Simulation summary

Within r²SCAN, 193Ir Mössbauer spectroscopy of K2IrTe3O12 (space group C2/m, No. 12) is found to have a chemical isomer shift of Ir relative to iridium metal of -1.00 mm/s.
Within r2SCAN+U, Mg6CoO8 (space group Fm-3m, No. 225) is found to have a single-crystal elastic constant C11 of 288 GPa, a single-crystal elastic constant C12 of 86.6 GPa and a single-crystal elastic constant C44 of 123 GPa.
Within HSE, BaCuNiF7 (space group C2, No. 5) is found to have a maximum absolute site-projected moment within Ni spheres of 1.71 Bohr magnetons, a maximum absolute site-projected moment within Cu spheres of 1.26 Bohr magnetons and a maximum absolute site-projected moment within F spheres of 0.16 Bohr magnetons.
Rb2LiVO4 (space group Cmc21) was studied in HSE, where its theoretical E_g equals 5.63 eV. As measured, it has an optical gap of 3.8 eV (at an unstated temperature, by diffuse reflectance, on a polycrystalline sample).
LuYO3 (space group P63/mmc) was studied in r²SCAN, where its effective mass of electrons equals 0.45 m₀.
Ag12TeO7 (space group R-3, No. 148) was studied in r²SCAN, where its bare intraband plasma frequency ħω_p equals 2.05 eV, its solar absorptivity of the opaque material equals 68 %, its T_vis of a 10 nm film equals 52 %, its hyperbolic bandwidth equals 0.00 eV and its avg. Im ε_inter for λ from 800 to 2500 nm equals 10.
CoRuAs6 (space group C2/m, No. 12) was studied in r²SCAN, where its cobalt electric field gradient (V_zz) equals 0.67 ×10²¹ V/m², its asymmetry parameter η of the Co EFG tensor equals 0.73, its Co NQCC (absolute value) equals 6.76 MHz, its Co NQR frequency ν_NQR (highest line) equals 1.37 MHz, its ruthenium electric field gradient (V_zz) equals 7.13 ×10²¹ V/m² and its asymmetry parameter η of the Ru EFG tensor equals 0.25.
Within r²SCAN, Hf3TaB4 (space group Pm) is found to have a single-crystal elastic constant C11 of 388 GPa, a single-crystal elastic constant C12 of 111 GPa, a single-crystal elastic constant C13 of 117 GPa, a single-crystal elastic constant C22 of 502 GPa, a single-crystal elastic constant C23 of 112 GPa and a single-crystal elastic constant C33 of 450 GPa.
Within r²SCAN, RuO(SO4) (space group C2/c, No. 15) is found to have a ruthenium 4d occupation number per atom of 6.0, an occupied Ru 4d band center relative to the valence band maximum of -3.31 eV, a sulfur 3p occupation number per atom of 1.2, an occupied S 3p band center relative to the valence band maximum of -8.17 eV, an oxygen 2p occupation number per atom of 4.8 and an occupied O 2p band center relative to the valence band maximum of -4.84 eV.
Within r²SCAN, Sr2CuS3 (space group Immm, No. 71) is found to have an average Bader volume of Sr of 18.7 Å³, an average Bader volume of Cu of 15.5 Å³ and an average Bader volume of S of 29.6 Å³.
Tb2ZrSe5 (space group Pnma, No. 62) was studied in HSE (remark: 4f levels left out), where its theoretical E_g equals 1.54 eV.
Ba2Al2Sb3 (space group C2/m, No. 12) was studied in r2SCAN+rVV10 (remark: metallic, and in good metals electrons carry most of the heat), where its Pugh ratio (K/G) equals 2.45, its compressional wave velocity equals 3.33 km/s, its shear wave velocity equals 1.71 km/s, its mean sound velocity v_m equals 1.92 km/s, its Debye temperature equals 178 K and its minimum lattice thermal conductivity equals 0.36 W/mK.